When an Ag9Cu(1 1 0) slab in P4/mmm, tetragonal (film thickness 8.1 Å) is calculated with DFT-LDA, the density of electronic states g(E) within roughly 0.2 eV on either side of the Fermi level is 0.294 states/eV per atom.

We ran HSE06 hybrid DFT on TiV13Co2 in Cm, monoclinic (distant pair) (remark: doubtful: it includes the strain energy of another functional's geometry) and found that its binding energy E_b of the defect pair (negative for attraction) is -0.733 eV.

When CaMgAgGa in F-43m, cubic is calculated with DFT (PBEsol), the enthalpy of formation is -0.3 eV/atom.

When an iron dopant on a tin site (FeSn) (site 1 of 2) in stannic sulfide (SnS2) in R-3m, rhombohedral (substituted fraction x = 1/12) is calculated with rVV10, the total magnetic moment per cell is 2 Bohr magnetons and the largest single-site spin moment (m_max) is 1.933 Bohr magnetons.

When Sb substituting for In (6-fold site) in In3Se4 in R-3m (1 in 12) is calculated with r2SCAN+rVV10, the density of electronic states g(E) within roughly 0.4 eV on either side of the Fermi level is 0.249 states/eV per atom.

We ran r2SCAN meta-GGA on an iodine dopant on a tellurium site (ITe) (site 1 of 3) in Pt3PdTe8 in C2/m, monoclinic (substituted fraction x = 1/24) and found that its density of electronic states g(E) within roughly 0.4 eV on either side of the Fermi level is 0.389 states/eV per atom.

When the (010) surface of BeHgZnTe3 in Imm2 (4.3 Å film) is calculated with HSE06 hybrid DFT, the EA is 3.1 eV.

We ran r2SCAN meta-GGA on CsRbTlCl5 in Imm2, orthorhombic and found that its alloy formation enthalpy from the I4mm parent compounds Cs2TlCl5 and Rb2TlCl5 is 2.190 meV/atom.

When In substituting for Sn in URuSn in P31m (1 in 9) is calculated with LDA (VWN), the density of electronic states g(E) within roughly 0.4 eV on either side of the Fermi level is 1.980 states/eV per atom, the spin polarization near the Fermi level is 55.56 %, the total magnetic moment per cell is 11.31 Bohr magnetons and the largest single-site spin moment (m_max) is 1.331 Bohr magnetons.

We ran HSE03 on CeCr2CSi2 in P4/mmm and found that its density of electronic states g(E) within roughly 0.4 eV on either side of the Fermi level is 0.631 states/eV per atom.

We ran DFT (PBEsol) on Ga3Al19In2Sb24 in P31m, trigonal (closely spaced dopants) and found that its binding energy E_b of the defect pair (negative for attraction) is 0.067 eV.

When Bi2Se2Te in Immm, orthorhombic is calculated with DFT (PBEsol), the V/N is 33 Å3/atom. In the lab, Bi2Se2Te (R-3m) shows a volume of 29.43 Å³/atom (diffraction).

We ran r2SCAN meta-GGA on a neutral oxygen vacancy defect (VO) in K2LaO6I in Fm-3m, cubic (40-atom cell, chemical potentials of the pure elements) and found that its formation energy is 2.6 eV.

When a neutral Zn vacancy (site 2 of 3) in Zn3Al2O6 in R3m (44-atom cell) is calculated with HSE06 hybrid DFT, the computed largest eigenvalue gap in the neighborhood of the Fermi level is 2.668 eV, the computed electronic gap between occupied and empty levels is 0.376 eV, the total magnetic moment per cell is 2 Bohr magnetons and the largest single-site spin moment (m_max) is 0.558 Bohr magnetons.

We ran HSE06 hybrid DFT on a cadmium dopant on a silver site (CdAg) in PtAgBi6 in R-3, rhombohedral (substituted fraction x = 1/4) (remark: doubtful) and found that its density of electronic states g(E) within roughly 0.4 eV on either side of the Fermi level is 0.399 states/eV per atom.

We ran MS0 on Ta2Ti3Ru7 in P3m1, trigonal (remark: doubtful: it includes the strain energy of another functional's geometry) and found that its enthalpy of formation is -0.3 eV/atom.

We ran HSE03 on Bi3Te2Se2 in C2/m, monoclinic and found that its density of electronic states g(E) within roughly 0.4 eV on either side of the Fermi level is 0.334 states/eV per atom.

When In8Al2As8BiSb in Pm, monoclinic is calculated with DFT (PBEsol), the enthalpy of formation is -0.2 eV/atom.

We ran PET-MAD-S 1.6+D3(BJ) (machine-learned potential) on Al substituting for Zn (next to 3 S and 1 Te) in Zn3S2Te in R3m (1 in 12) and found that its substitution energy is 0.5 eV.

When a Rb4Au2O(0 1 0) slab in C2/m, monoclinic (film thickness 6.5 Å) is calculated with HSE06 hybrid DFT, the surface energy σ is 0.1 J m⁻².

When a vanadium dopant on a titanium site in Ti4Ir7Si6 in Im-3m, cubic (substituted fraction x = 1/8) is calculated with HSE06 hybrid DFT, the density of electronic states g(E) within roughly 0.4 eV on either side of the Fermi level is 0.297 states/eV per atom, the spin polarization near the Fermi level is -1.80 %, the total magnetic moment per cell is 1.869 Bohr magnetons and the largest single-site spin moment (m_max) is 2.084 Bohr magnetons.

We ran DFT-LDA on a Sc4Pt2Ag(0001) slab in R-3m, rhombohedral (film thickness 22.2 Å) and found that its density of electronic states g(E) within roughly 0.2 eV on either side of the Fermi level is 0.844 states/eV per atom.

When Cu2Zn3 in Fdd2, orthorhombic is calculated with r2SCAN meta-GGA, the a-axis lattice constant is 8.717 Å, the b is 12.37 Å, the lattice constant c is 4.745 Å, the theoretical density is 8.393 g/cm^3, the nearest-neighbor distance averaged over all atoms is 2.503 Å and the minimum interatomic distance is 2.495 Å.

When the (001) surface of Au3Ag2Zn2 in C2/m (18.9 Å film) is calculated with r2SCAN+D3(BJ)-ATM+SOC, the density of electronic states g(E) within roughly 0.2 eV on either side of the Fermi level is 0.302 states/eV per atom.